Calculated properties

compound, symmetry, expt., functional, atomic volume [Å³ per atom]
Fe₂O(CO₃)₂, "P1̄, No. 2", -, PBE, 16
Sc₂OSe, "P4/mmm, No. 123", -, PBE, 17
lead hydroxide (Pb(OH)₂), "Pmn2₁, No. 31", -, r²SCAN+rVV10, 12
Mg3SbBr3, Pm-3m, -, r²SCAN+rVV10, 26
senarmontite (antimony trioxide), -, volume 17.10 Å³/atom (diffraction), r2SCAN, 18
LuCrF₅, "P4/mmm, No. 123", -, r2SCAN, 20
KAsTeO₆, "P312, No. 149", -, r²SCAN+rVV10, 14
FeRuF6, P321, -, r²SCAN+rVV10, 12